orthorhombic La2OS2 (space group Pnma) by PET-MAD-S 1.6 (machine-learned potential) -> atomic volume 23.3 Å3/atom
monoclinic GaLuO3 (space group C2/m) by DFT (PBEsol) -> calculated Eg (direct) 2.780 eV
tetragonal SnHf4GeSi2O16 (space group P-4m2) by DFT (PBE) -> unit cell dimension a 6.706 Å, c-axis lattice parameter 6.300 Å
CuPt-ordered Ga0.5Al0.5As(11-20) surface, 6.0 Å film by DFT-LDA -> EA 4.99 eV
hexagonal PbGe2 (space group P-6m2) by PET-OMat-S (machine-learned potential) -> atomic volume 30.2 Å3/atom
orthorhombic GaLiS2(110) surface (space group Pna21), 10.1 Å film by DFT (r2SCAN) -> ionization energy 5.46 eV
orthorhombic Cd3SeS2(100) surface (space group Imm2), 6.3 Å film by DFT (PBEsol) -> ionization energy 5.78 eV
stishovite (SiO2) (space group P42/mnm), neutral oxygen vacancy defect, 24-atom cell, Si-rich by DFT (PBE) (remark: doubtful: it includes the strain energy of another functional's geometry) -> E_form 2.33 eV
Ge2TeSe (space group Pm) by MACE-MPA-0 (machine-learned potential) -> formation energy referenced to the R3m phases of GeTe and GeSe 11.91 meV per atom
monoclinic TaLuO4(001) surface (space group P2/c), 7.9 Å film by HSE06@PBE -> calculated Eg (direct) 4.964 eV
TaNbC2 (space group P4/mmm), (110) surface, 11.1 Å film by DFT-LDA -> calculated energy gap 0.00 eV
PtAs2 (space group Pa-3), Rh substituting for Pt, 1 in 8 by DFT (PBE) -> unit cell dimension a 6.050 Å, average distance from the impurity site to the 6 nearest atoms 2.484 Å, ΔV_atom/V_atom -0.405 %
orthorhombic Zn2TiTa3Si2 (space group Fmm2) by AM05 (remark: doubtful: the cell and its end members may not have kept one structure) -> formation energy referenced to the Pmmm phases of Ti2ZnSi and Ta2ZnSi -16.42 meV per atom
orthorhombic ordered Ba0.5Sr0.5O2(100) surface (space group Pmn21), 7.6 Å film by HSE06@PBE -> ionization energy 4.71 eV
lonsdaleite Ge, neutral germanium self-interstitial, 48-atom cell, from the pure elements by DFT (PBEsol) -> E_form 2.78 eV
cubic InBTeF4 (space group F-43m), antimony replacing tellurium, 1 in 4 by DFT (PBE) -> ΔE_sub 0.53 eV
TaNbCN (space group P3m1), neutral N vacancy, 36-atom cell, from the pure elements by PET-OMAD-S (machine-learned potential) -> E_form 3.58 eV
hexagonal In3Ag3Mg2 (space group P-6m2), neutral magnesium vacancy defect (site 1 of 2), 24-atom cell by DFT (PBE) (remark: doubtful) -> D(E) averaged from about 0.4 eV below to about 0.4 eV above EF 0.339 states/eV per atom
elpasolite InAgCs2Cl6 by DFT (PBEsol) -> unit cell dimension a 10.38 Å; vs observed: a = 10.469 Å (213 K, diffraction)
Zn2SiO4 (space group Pbam) by SevenNet-0 (machine-learned potential) -> atomic volume 9.5 Å3/atom; vs observed: Zn2SiO4 (R-3): volume 12.52 Å³/atom (diffraction)
InZr2C MAX phase, cadmium replacing indium, 1 in 8 by DFT (PBEsol) -> unit cell dimension a 3.328 Å, c-axis lattice parameter 14.95 Å, average distance from the impurity site to the 12 nearest atoms 3.241 Å, ΔV_atom/V_atom -0.001 %
W2Si3Ge (space group Amm2), (010) surface, 4.6 Å film by PW91 (remark: doubtful) -> D(E) averaged from about 0.2 eV below to about 0.2 eV above EF 0.764 states/eV per atom
Pt3Cd (space group Pm-3m), (111) surface, 4.6 Å film by vdW-DF-C09 -> D(E) averaged from about 0.2 eV below to about 0.2 eV above EF 1.169 states/eV per atom
rhombohedral AlInCdO4 (space group R3m) by DFT (PBE) -> bulk modulus B 151 GPa